Calculated properties

At the SG4 level, orthorhombic TiRu₂ (Cmmm, no. 65) shows a density of states within about 0.2 eV of the Fermi level of 1.168 states/eV per atom.

At the r2SCAN+rVV10 level, AgAlSiS4 (I-4) shows a calculated band gap of 2.9 eV.

At the DFT-PBEsol level, SrAl4O7 (C2/c) (+2% biaxial strain in the (001) plane, other dimensions held) (remark: without LO-TO splitting) shows a highest zone-center phonon of 904 cm⁻¹.

In experiments on unstrained KSbS2 (C2/c), the band gap is 1.67 eV (polycrystal, 300 K, database entry flagged as not calculated). According to MVS, KSbS2 (C2/c) (-0.75% uniaxial strain along [010]) has a calculated smallest direct gap of 2.213 eV.

At the evGW0@r2SCAN level, cubic MgTiRhIn (F4̄3m, no. 216) shows a calculated smallest direct gap of 1.406 eV.

At the DFT (r2SCAN) level, cubic Mg₂AuAs (Fm3̄m, no. 225) (remark: without LO-TO splitting) shows a highest zone-center phonon of 220 cm⁻¹.

According to DFT (r2SCAN), rhombohedral CdCrF₆ (R3̄, no. 148) has a largest spin moment on one atom of 1.726 μB.

According to DFT (LDA), trigonal CsYHgBr₆ (P312, no. 149) (remark: doubtful: it relaxed to a cell whose proportions differ from the given one's by over 8%; without LO-TO splitting) has a highest zone-center phonon of 205 cm⁻¹.

At the mBEEF level, tetragonal Zr₂NiZn (P4/mmm, no. 123) shows a formation energy of -0.3 eV per atom.

At the SOGGA11 level, Ag2Sb (C2/c) shows a formation energy of 0.0 eV per atom.

At the DFT-PBEsol level, tetragonal La₃YO₄F₄ (I4mm, no. 107) shows a mean electronic relative permittivity of 3.616, a long-wavelength refractive index (mean over directions) of 1.902 and a birefringence (extraordinary less ordinary index) of -0.120.

At the MACE-MPA-0 (machine-learned potential) level, AlGaSTe2 (Cc) shows a transverse speed of sound in a polycrystal of 1.869 km/s and an elastic Debye temperature of 198.1 K.

At the DFT-PBEsol level, tetragonal Ir₁₀NiAg (I4/mmm, no. 139) shows a bulk modulus of 329 GPa.

According to SevenNet-l3i5 (machine-learned potential), tetragonal YCo₂P₂ (I4/mmm, no. 139) (-2.4% (100) biaxial strain, out-of-plane dimension fixed) has a lowest optical phonon at the zone centre (negative if imaginary) of 168.6 cm⁻¹.

According to DFT (r2SCAN), tetragonal Zr₃RuZn₂ (P4/mmm, no. 123) has a formation energy of -0.4 eV per atom.

At the DFT (r2SCAN) level, tetragonal Cu₂Ag₂SnSb (P4mm, no. 99) shows a formation energy of 0.1 eV per atom.

At the DFT (r2SCAN) level, RbNaMg2P2 (P4mm) shows a density of 2.413 g/cm³, a mean distance to the nearest neighbour of 2.840 Å, a lattice constant a of 4.366 Å, a lattice constant c of 7.906 Å and a mean distance from the P site to its 4 nearest neighbours of 2.609 Å.

At the PET-OMAD-S (machine-learned potential) level, monoclinic SnCSi₆ (Cm, no. 8) (remark: doubtful: the cell and its end members may not have kept one structure) shows an energy of mixing from SnSi3 and CSi3 in the Cm structure of 143.1 meV/atom.

At the DFT (r2SCAN) level, rhombohedral CdInAsTe (R3m, no. 160) shows a density of 5.632 g/cm³, a mean distance to the nearest neighbour of 2.686 Å, a lattice constant a of 4.440 Å, a lattice constant c of 22.26 Å and a mean distance from the As site to its 4 nearest neighbours of 2.664 Å.

According to DFT (r2SCAN), tetragonal MgCo₂Al₃ (P4/mmm, no. 123) has a resistivity times mean free path, ρλ (along c) of 9.906 10⁻¹⁶ Ω m².

According to DFT-PBEsol, triclinic CaMgTl₂Br₃Cl₃ (P1, no. 1) (remark: doubtful: the cells may differ in a second way, such as a distortion that only some of them made, so their differences needn't come from the stated change) has a volume of 28 Å³ per atom.

Experimentally, unstrained Cu2ZnGeS4 (I-4) has a band gap of 2.11 eV (10 K, optical transmission). According to DFT-PBEsol, kesterite-type Cu₂ZnGeS₄ (biaxial ε_∥ = +1.5%, (110) plane) has a calculated band gap of 0.5 eV.

According to DFT-PBEsol, triclinic Cd₄Zn₂Se₂Te₃S (P1, no. 1) (biaxial ε_∥ = +2%, (100) plane) has an energy relative to the unstrained cell of 6.204 meV/atom and a mean in-plane stress, positive in tension of 1.727 GPa.

According to DFT (r2SCAN), orthorhombic RhPt₅ (Cmmm, no. 65) (biaxial ε_∥ = +3%, (010) plane) has a longest distance from Pt to its first shell of neighbours of 2.852 Å and a strain normal to the (010) plane of -4.043 %.

At the DD-PBE0 level, orthorhombic MgLu₂O₄ (Cmce, no. 64) shows a calculated smallest direct gap of 6.123 eV.

According to WC, cubic BaAlZn₂ (Fm3̄m, no. 225) has a mean Fermi velocity of 8.746 10⁵ m/s.

At the DFT (r2SCAN) level, Ra2ErMoO6 (Fm-3m) (remark: doubtful: the cell isn't fully relaxed) shows a formation energy of -2.9 eV per atom.

According to LAK, rhombohedral Ta₂W₂O₁₁ (R3̄m, no. 166) (remark: doubtful: it includes the strain energy of another functional's geometry) has a formation energy of -2.8 eV per atom.

At the hybrid DFT (HSE06) level, monoclinic NaGaAs (C2/m, no. 12) (biaxial ε_∥ = -2%, (001) plane) shows a calculated band gap of 0.9 eV.

According to DFT (LDA), trigonal SnSc₄S₇ (P3̄m1, no. 164) has a calculated band gap of 0.7 eV.

At the hybrid DFT (HSE06) level, GaB3PAs3 (Cm) shows a volume of 15 Å³ per atom.

At the DFT (r2SCAN) level, tetragonal ordered Mg₀.₆Zn₀.₄Te (I4̄m2, no. 119) shows a density of 4.413 g/cm³, a mean distance to the nearest neighbour of 2.719 Å, a lattice constant a of 4.460 Å, a lattice constant c of 31.84 Å and a mean distance from the Mg site to its 4 nearest neighbours of 2.784 Å.